Compound  Symmetry  System  Theory  Remark  Result  expt.
Mg2Hg2Se3Te  P3m1  -1% biaxial strain in the (0001) plane  GW (G0W0 from HSE06)  -  theoretical direct band gap 1.079 eV  -
cinnabar (HgS)  -  -  r²SCAN+D3(BJ)  -  atomic volume 24 Å3/atom  volume 23.55 Å³/atom (diffraction)
TiGeO<sub>4</sub>  #119  -  LDA  -  theoretical electronic band gap 2.4 eV  -
Hf2GaN  P63/mmc  +1.5% uniaxial strain along [1-100]  PET-OMat-S (machine-learned potential)  -  strain energy E<sub>s</sub> 2.203 meV per atom; uniaxial stress (tension positive) 2.998 GPa  -
LaYFe2Ge2Si4  Amm2  -  HSE06  without LO-TO splitting  highest phonon wavenumber at q = 0 (without LO–TO splitting) 428 cm-1  -
CuSe<sub>2</sub>O<sub>5</sub>  #15  -  r²SCAN+D3(BJ)  not the ground state  avg. distance from Cu to its 4 NNs 1.934 angstrom  -
Cd<sub>3</sub>ZnS<sub>4</sub>  #215  at 3 gigapascals  HSE06  -  theoretical electronic band gap 2.3 eV  -
TaCoRh2  P4/mmm  -  PBEsol  -  elastic modulus C<sub>13</sub> 212.9 GPa; elastic modulus C<sub>33</sub> 442.4 GPa; elastic modulus C<sub>44</sub> 194.4 GPa; ν<sub>VRH</sub> 0.263; aggregate compressional wave velocity V<sub>P</sub> 6.006 km s⁻¹; v<sub>t</sub> (polycrystal) 3.404 km s⁻¹  -
clinosafflorite (CoAs<sub>2</sub>)  -  uniaxial [010] strain of -1%  r2SCAN  -  maximum distance from Co to its first-shell neighbors 2.397 angstrom; avg. transverse strain ε<sub>T</sub> 0.159 %  -
MgRu2Ge2  I4/mmm  -  PBEsol  -  atomic volume 17 Å3/atom  -
GeTe  P63/mmc  -  PBEsol  -  atomic volume 26 Å3/atom  GeTe (Fm-3m): volume 27.16 Å³/atom (diffraction)
PtGe  #198  -  SevenNet-0 (machine-learned potential)  -  atomic volume 17 Å3/atom  PtGe (Pnma): volume 16.08 Å³/atom (diffraction)
Na<sub>2</sub>GeN<sub>2</sub>  #139  (100)-plane biaxial strain: +0.75%  CHGNet 0.3.0 (machine-learned potential)  -  strain energy E<sub>s</sub> 0.435 meV per atom; average of the two in-plane principal stresses (tension taken as positive) 0.612 GPa  -
MnPtO4  I41md  -  PBEsol  not the ground state  minimum optical phonon frequency ω<sub>min</sub> at the Γ point (imaginary modes negative) -153.7 cm-1  -
Ba2CuNiO4  C2/m  -  HSE06  -  atomic volume 16 Å3/atom  -
Ga<sub>2</sub>InAsS<sub>3</sub>  #8  -  MGGAC  -  hole effective mass m<sub>h</sub>* harmonically averaged over directions 0.881 m0  -
SrPbSSe  #160  -  mTASK  -  theoretical direct band gap 3.191 eV  -
Sr<sub>2</sub>NiCuAs<sub>2</sub>  #187  -  AM05  -  E<sub>f</sub> -0.8 eV/atom  -
LaSn  #63  -  MACE-MPA-0 (machine-learned potential)  without LO-TO splitting  highest phonon wavenumber at q = 0 (without LO–TO splitting) 132 cm-1  -
Mg2Sn2Se3Te  Cm  -  PBEsol  -  polycrystalline shear modulus in the Voigt-Reuss-Hill approximation 27.04 GPa; isotropic Young's modulus in the Voigt–Reuss–Hill (VRH) scheme 69.17 GPa; ν<sub>VRH</sub> 0.279; aggregate compressional wave velocity V<sub>P</sub> 4.025 km s⁻¹; v<sub>t</sub> (polycrystal) 2.229 km s⁻¹  -
AlBN<sub>2</sub>  #6  (100)-plane biaxial strain: +1.2%  rev-vdW-DF2  without LO-TO splitting  highest phonon wavenumber at q = 0 (without LO–TO splitting) 1394 cm-1  -
SnGe<sub>3</sub>  #156  uniaxial [11-20] strain of -1%  r2SCAN  -  electronic DOS in a window of about ±0.2 eV centered on the Fermi energy 0.048 states/eV per atom; strain energy E<sub>s</sub> 0.960 meV per atom; uniaxial stress (tension positive) -1.082 GPa  -
Rb2Zn2AsSb  P-6m2  -  GAM  -  polycrystalline shear modulus in the Voigt-Reuss-Hill approximation 14.83 GPa; isotropic Young's modulus in the Voigt–Reuss–Hill (VRH) scheme 36.38 GPa; elastic modulus C<sub>11</sub> 58.71 GPa; elastic modulus C<sub>12</sub> 18.94 GPa; elastic modulus C<sub>13</sub> 5.97 GPa; elastic modulus C<sub>33</sub> 33.04 GPa  -
ScZr<sub>3</sub>C  #221  -  r2SCAN  without LO-TO splitting  highest phonon wavenumber at q = 0 (without LO–TO splitting) 498 cm-1  -